Simulation summary

compound	symmetry	system	functional	remark	result	measured
3R-GaSe	-	two-dimensional (2D) nanosheet, number of layers: 2	HSE06@PBE	-	electron affinity 3.51 eV	GaSe (phase not stated): electron affinity = 3.35 eV
GeSi2C2Sn	I-4m2	(100) surface, 6.9 Å film	GGA-PBEsol	-	surface energy 1.34 J/m²	-
InGaN2	P3m1	C substituting for N (next to 4 Ga), under +2.4% of biaxial strain in the (0001) plane (on the ordered crystal's own axes), 6.25% C	PBE+D3(BJ)	doubtful	net spin moment of the cell 0.304 μB; largest spin moment on one atom 0.096 μB	-
Zn5S3SeTe	Imm2	(010) surface, 5.9 Å film	r²SCAN	-	electron affinity 3.48 eV	-
InAs	-	(110) film, about 9 Å thick, with P for the outermost As	GGA-PBEsol	-	electron affinity 4.24 eV	-
RuRh2CoAl4	P4mm	-	PET-OMat-S (machine-learned potential)	-	energy of formation -0.86 eV per atom	-
Sb2WO6	P-1	-	GGA-PBEsol	-	calculated widest gap near the Fermi level 0.930 eV; calculated gap between filled and empty levels 0.930 eV	Sb2WO6 (P-1): band gap = 2.38 eV (nanostructure, UV-vis absorption edge of a suspension)
NiFe	P-6m2	(11-20) surface, 8.6 Å film	optB88-vdW	-	largest spin moment on one atom 3.001 μB	-
InCuSSe	R3m	lead substitutional on indium (Pb_In), on 1 of 7 sublattice sites	PET-MAD-S 1.6 (machine-learned potential)	-	substitution energy 1.08 eV	-
3R-NbSe2	-	two-dimensional (2D) nanosheet, 1-layer	PET-MAD-S 1.6 (machine-learned potential)	doubtful: it includes the strain energy of another functional's geometry	energy of formation -0.96 eV per atom	-
2H-GeC(10-10) slab	-	d_slab = 5.6 Å, hydrogen termination	GGA-PBEsol	-	ionization potential 4.58 eV	-
Mg16O15N	Im-3m	-	r²SCAN	doubtful	largest spin moment on one atom 0.481 μB	-
Mg3SSeTe	P3m1	(11-20) surface, 6.4 Å film	PBE0@PBE	-	calculated smallest direct gap 3.834 eV	-
Sn2SiGe3	P3m1	neutral vacancy on the silicon sublattice (V_Si) (next to 4 Sn), supercell size: 36 atoms	GGA-PBEsol	doubtful	net spin moment of the cell 0.169 μB; largest spin moment on one atom 0.015 μB	-
Bi	-	(11-20) film, about 12 Å thick, with Sb for the outermost Bi	HSEsol	doubtful: the step to a band edge, which was taken from another method's bands, may not hold here	ionization potential 4.77 eV	-
MoSi	P213	(001) surface, 9.8 Å film	r²SCAN	doubtful: it includes the strain energy of another functional's geometry	surface energy 2.30 J/m²	-
Sn4Ni3(001) slab	C2/m	film thickness 10.0 Å	GGA-PBEsol	-	mean distance to the nearest neighbour 2.537 Å; distance between the film's outermost nuclei 8.124 Å; shortest distance between two atoms 2.465 Å	-
monoclinic InSe	C2/m	-	HSE06@PBE	-	calculated band gap 1.64 eV	InSe (rhombohedral, R3m): band gap = 1.32 eV (indirect)
WMoTe4	Pmma	sheet, 3 layers	rev-vdW-DF2	-	calculated band gap 0.89 eV	-
AlFe2O4 spinel	Fd-3m	zinc substitutional on aluminum (Zn_Al), on 1 of 4 sublattice sites	GGA-PBEsol	doubtful	substitution energy 3.49 eV	-
AlGaInSb3(11-20) slab	P3m1	film thickness 8.9 Å	LDA	-	calculated band gap 0.74 eV	-
CrNb2B2	P4/mbm	-	r²SCAN	-	density of states within about 0.4 eV of the Fermi level 0.319 states/eV per atom	-
Ag4Na4SeSTe2	I4mm	-	HSE	-	calculated widest gap near the Fermi level 1.022 eV; calculated gap between filled and empty levels 1.022 eV	-
PbGe7	Pmm2	As substituting for Ge (site 4 of 5), 1 in 28	GGA-PBEsol	-	substitution energy 0.20 eV	-
Cd2SSe	P3m1	-	GGA-PBE	-	lattice constant a 4.294 Å; lattice constant c 7.010 Å; density 4.983 g/cm³; mean distance to the nearest neighbour 2.602 Å; shortest distance between two atoms 2.574 Å	-
ZrS	-	slab cut parallel to the (110) plane, t ≈ 8 Å, outermost S atoms replaced with Te	PW91	-	density of states within about 0.2 eV of the Fermi level 0.845 states/eV per atom	-
ordered Ga0.5Al0.5P	P3m1	-	LDA	-	volume 19.8 Å³ per atom	-
WNbSi4(100) slab	C2/m	film thickness 8.0 Å	GGA-PBE	-	calculated band gap 0.00 eV	-
PdNbTaS6	-	two-dimensional (2D) nanosheet	GGA-PBEsol	-	work function 5.56 eV	-
ordered Sn0.5Ge0.5O2	Cmmm	neutral vacancy on the tin sublattice (V_Sn), supercell size: 24 atoms	LDA	-	mean outward shift of the defect site's first shell of neighbours 0.035 Å; largest shift of a host atom 0.166 Å	-
Al6GaSiAs8	Pmm2	widely separated impurity pair	GGA-PBEsol	doubtful	interaction energy of the pair (negative for attraction) -0.154 eV	-
InBP2	R3m	sulfur substitutional on phosphorus (S_P) (4-fold site), on 1 of 14 sublattice sites	r²SCAN	-	lattice constant a 3.628 Å; lattice constant c 19.01 Å; mean distance from the doped site to its nearest neighbour 1.919 Å; change in volume per atom -1.113 %	-